r²SCAN+rVV10 run on InSbSe [Pnma, orthorhombic] finished: cell volume per atom = 29.5 Å3/atom
r2SCAN meta-GGA run on SnPt₅Si [P4/mmm, tetragonal] finished: ρ_calc = 16.72 g/cc, energy above the convex hull of competing phases = -13 meV atom⁻¹, cohesive energy per atom = 5.76 eV/atom, total DOS at the Fermi energy = 0.14 per eV per atom
r2SCAN meta-GGA run on zirconium diphosphide [Pnma, orthorhombic] finished: G = 85 GPa, E = 210 GPa
r²SCAN+rVV10 run on magnesium sulfate [Cmcm, orthorhombic] finished: bulk modulus B = 81 GPa [expt.: bulk modulus = 64.11 GPa (neutron powder diffraction to 6.4 GPa at room temperature)]